Y2InH2 (I4/mmm)
functional: phonons alone in PBEsol, at 300 K
electron mean free path λ (300 K): 10.2 nm

HgF$_2$ (P$\bar{4}$2$_1$m, No. 113)
functional: r2SCAN+D4
volume per atom: 14.0 Å3/atom
experiment: HgF2 (Fm-3m): volume = 14.17 Å³/atom (diffraction)